Calculated properties

DFT-PBE run on Ba3O9TaTi2 (space group P4/mmm), +3% strain along the [110] axis, no transverse cell relaxation (remark: doubtful) finished: density of states within about 0.4 eV of the Fermi level = 0.204 states/eV per atom
DFT-r2SCAN run on Al2B6Ru (space group R-3m), R-3m atomic arrangement with 67% mixed pairs finished: density of states within about 0.4 eV of the Fermi level = 0.395 states/eV per atom
DFT-PBEsol run on Si8Ta3Ti (space group C222), +2.4% strain along the [010] axis, no transverse cell relaxation finished: density of states within about 0.4 eV of the Fermi level = 0.321 states/eV per atom, energy relative to the unstrained cell = 9.174 meV/atom, uniaxial stress, positive in tension = 8.560 GPa
DFT-PBE run on CTiW (space group Pna21) finished: density of states within about 0.4 eV of the Fermi level = 0.449 states/eV per atom
DFT-PBEsol run on Mn2Nb (space group P63/mmc) finished: density of states within about 0.4 eV of the Fermi level = 1.486 states/eV per atom, spin polarisation near the Fermi level = 0.41 %, largest spin moment on one atom = 0.541 μB
WC run on Cu2SSe (space group P-6m2) finished: density of states within about 0.4 eV of the Fermi level = 0.346 states/eV per atom
DFT-PBE run on Ti5NbN6 (space group P-3m1) finished: density of states within about 0.4 eV of the Fermi level = 0.435 states/eV per atom
DFT-PBE run on RbNb2O6 (space group Fd-3m), on the lattice of RbW2O6 finished: density of states within about 0.4 eV of the Fermi level = 0.529 states/eV per atom
PW91 run on scheelite-type CrO4Y, under biaxial strain of -2% in the (001) plane finished: density of states within about 0.4 eV of the Fermi level = 0.358 states/eV per atom, spin polarisation near the Fermi level = 94.21 %, largest spin moment on one atom = 0.905 μB
DFT-r2SCAN run on Mg14AlGa (space group Amm2), +1.5% shear strain between [100] and [001] finished: density of states within about 0.4 eV of the Fermi level = 0.358 states/eV per atom
r2SCAN+rVV10 run on CrN (space group I4/mmm), +2% strain applied along the [001] axis (remark: doubtful) finished: density of states within about 0.4 eV of the Fermi level = 0.141 states/eV per atom
DFT-r2SCAN run on Ru11Pt (space group Pmm2) finished: density of states within about 0.4 eV of the Fermi level = 0.840 states/eV per atom
rev-vdW-DF2 run on Pd4Se5SnTe5 (space group P3m1), -2.25% strain along the [1-100] axis, no transverse cell relaxation finished: density of states within about 0.4 eV of the Fermi level = 0.489 states/eV per atom, energy relative to the unstrained cell = 4.387 meV/atom, uniaxial stress, positive in tension = -2.608 GPa
DFT-r2SCAN run on NbO4Ta (space group P21/c), under biaxial strain of +2.4% in the (100) plane finished: density of states within about 0.4 eV of the Fermi level = 0.382 states/eV per atom, mean in-plane stress, positive in tension = 9.955 GPa
DFT-PBE run on AsNb3P2 (space group Cm), Cm atomic arrangement with 42% mixed pairs finished: density of states within about 0.4 eV of the Fermi level = 0.315 states/eV per atom
DFT-r2SCAN run on Hf3Zr3AlGe (space group R-3), on the lattice of Hf3Zr3AlSn finished: density of states within about 0.4 eV of the Fermi level = 1.092 states/eV per atom
DFT-PBEsol run on V3W4N7 (space group P3m1), +1.6% uniaxial strain along [0001] finished: density of states within about 0.4 eV of the Fermi level = 0.424 states/eV per atom, energy relative to the unstrained cell = 5.491 meV/atom, uniaxial stress, positive in tension = 11.78 GPa
DFT-PBE run on ReV4W3Zr4 (space group C2/m) finished: density of states within about 0.4 eV of the Fermi level = 0.963 states/eV per atom
DFT-PBEsol run on Magnéli phase O9V5 finished: density of states within about 0.4 eV of the Fermi level = 0.559 states/eV per atom, spin polarisation near the Fermi level = 78.99 %, largest spin moment on one atom = 1.172 μB
DFT-PBE run on C3N3Nb4V2 (space group P3m1), under biaxial strain of +3% in the (11-20) plane finished: density of states within about 0.4 eV of the Fermi level = 0.529 states/eV per atom
DFT (LDA) run on C2GePb3 (space group P3m1) finished: density of states within about 0.4 eV of the Fermi level = 0.367 states/eV per atom
DFT-PBEsol run on HfNb2O8Zr (space group Pmm2) (remark: doubtful) finished: density of states within about 0.4 eV of the Fermi level = 0.609 states/eV per atom
DFT-PBE run on HfSi8Ta2Ti (space group Pm), under biaxial strain of -2.4% in the (001) plane finished: density of states within about 0.4 eV of the Fermi level = 0.406 states/eV per atom, energy relative to the unstrained cell = 17.54 meV/atom, mean in-plane stress, positive in tension = -8.059 GPa
PBE+D3(BJ) run on As8Te9 (space group R-3m) finished: density of states within about 0.4 eV of the Fermi level = 0.186 states/eV per atom
TPSS run on HfS8V2Zr (space group P2/m), +6.75% [010]/[100] shear strain finished: density of states within about 0.4 eV of the Fermi level = 0.459 states/eV per atom, spin polarisation near the Fermi level = 73.41 %, largest spin moment on one atom = 1.109 μB
DFT-PBEsol run on B6C6LaY (space group R3m) finished: density of states within about 0.4 eV of the Fermi level = 0.199 states/eV per atom
DFT-PBEsol run on MnNi9PdPt (space group P4mm) finished: density of states within about 0.4 eV of the Fermi level = 1.339 states/eV per atom, spin polarisation near the Fermi level = -38.40 %, largest spin moment on one atom = 3.180 μB
DFT-PBEsol run on CNZr2 (space group Pnma) finished: density of states within about 0.4 eV of the Fermi level = 0.341 states/eV per atom, energy relative to the Pm order = 9.208 meV/atom
vdW-DF-C09 run on IrNbO8V2 (space group C2/m) finished: density of states within about 0.4 eV of the Fermi level = 0.384 states/eV per atom, spin polarisation near the Fermi level = 61.38 %, largest spin moment on one atom = 0.781 μB
DFT-PBEsol run on MnFeP (space group P4/nmm) finished: density of states within about 0.4 eV of the Fermi level = 0.790 states/eV per atom, largest spin moment on one atom = 2.419 μB; vs experimental value: MnFeP (Pnma): ordered moment = 2.6 μB (for Mn)
DFT-PBE run on orthorhombic TiNiSi (space group Pnma), +3% uniaxial strain along [010] finished: density of states within about 0.4 eV of the Fermi level = 0.608 states/eV per atom, energy relative to the unstrained cell = 6.814 meV/atom, uniaxial stress, positive in tension = 5.744 GPa
DFT-PBEsol run on Ge6Mn3V3Y (space group P6mm), fixed YMn3Nb3Ge6 cell finished: density of states within about 0.4 eV of the Fermi level = 0.637 states/eV per atom, spin polarisation near the Fermi level = 2.80 %, largest spin moment on one atom = 2.224 μB